Simulation summary

RbWCl6 [No. 166], vanadium replacing W, site fraction 1/4 by r2SCAN+rVV10 (remark: doubtful: the cells may be in different spin or electronic states, so their differences needn't come from the stated change) -> electronic density of states near the Fermi level (within about 0.4 eV) 0.280 states/eV per atom
TaNbN2 [No. 189] by MVS -> electronic density of states near the Fermi level (within about 0.4 eV) 0.043 states/eV per atom
CaTaPd6 [No. 123], neutral H_{i} center, periodic cell with 32 atoms by HSE06 (remark: doubtful) -> electronic density of states near the Fermi level (within about 0.4 eV) 0.141 states/eV per atom
MgTi3C [Pm-3m], Sn substituting for Mg, 1 in 8 by r2SCAN+SOC -> electronic density of states near the Fermi level (within about 0.4 eV) 0.589 states/eV per atom
Ta2MoGe2Si4 [C2], neutral Si vacancy (next to 2 Ge, 3 Mo, 3 Si and 2 Ta), 27-atom cell by PBEsol -> electronic density of states near the Fermi level (within about 0.4 eV) 0.344 states/eV per atom
HfNiPdSn [No. 216] by r2SCAN -> electronic density of states near the Fermi level (within about 0.4 eV) 0.448 states/eV per atom, mixing energy relative to HfPd2Sn and HfNi2Sn in the Fm-3m structure 38.69 meV atom⁻¹
CrNi7 [P4/mmm], V substituting for Cr, 1 in 4 by r2SCAN (remark: doubtful) -> electronic density of states near the Fermi level (within about 0.4 eV) 1.248 states/eV per atom, spin polarization near the Fermi level -28.03 %, net μ_spin per cell 19.39 μB, largest on-site spin moment 2.436 μB
Ti2Nb2C3N [No. 166], Hf_{Ti} center, site fraction 1/8 by PBEsol -> electronic density of states near the Fermi level (within about 0.4 eV) 0.341 states/eV per atom
BaHfAs2 [P63/mmc], neutral Ba vacancy, 32-atom cell by HSE06 -> electronic density of states near the Fermi level (within about 0.4 eV) 0.206 states/eV per atom
TaNb2AlB8 [No. 191], Ti_{Ta} center, site fraction 1/4 by AM05 -> electronic density of states near the Fermi level (within about 0.4 eV) 0.249 states/eV per atom
rock-salt CrN by r2SCAN (remark: not the ground state) -> electronic density of states near the Fermi level (within about 0.4 eV) 0.485 states/eV per atom, spin polarization near the Fermi level 84.81 %, largest on-site spin moment 2.620 μB [measured: ordered moment 2.4 μB (for Cr, in the orthorhombic phase below the Néel point, by neutron diffraction)]
Ca2AgAuPb4 [No. 115] by PBEsol -> electronic density of states near the Fermi level (within about 0.4 eV) 0.462 states/eV per atom, mixing energy relative to CaAgPb2 and CaAuPb2 in the P4/nmm structure -2.857 meV atom⁻¹
W2B [No. 140] by LDA -> electronic density of states near the Fermi level (within about 0.4 eV) 0.545 states/eV per atom
Nb6Mo5Al [No. 12], Sc_{Nb} center (next to 2 Al, 6 Mo and 6 Nb), site fraction 1/12 by r2SCAN+SOC -> electronic density of states near the Fermi level (within about 0.4 eV) 0.685 states/eV per atom
Ag10AlCd [No. 12] by PBEsol -> electronic density of states near the Fermi level (within about 0.4 eV) 0.278 states/eV per atom, mixing energy relative to Ag5Al and Ag5Cd in the C2/m structure 1.209 meV atom⁻¹
Sc2Ir5P2 [P4/mmm], Au substituting for Ir (14-fold site), 1 in 20 by r2SCAN -> electronic density of states near the Fermi level (within about 0.4 eV) 0.294 states/eV per atom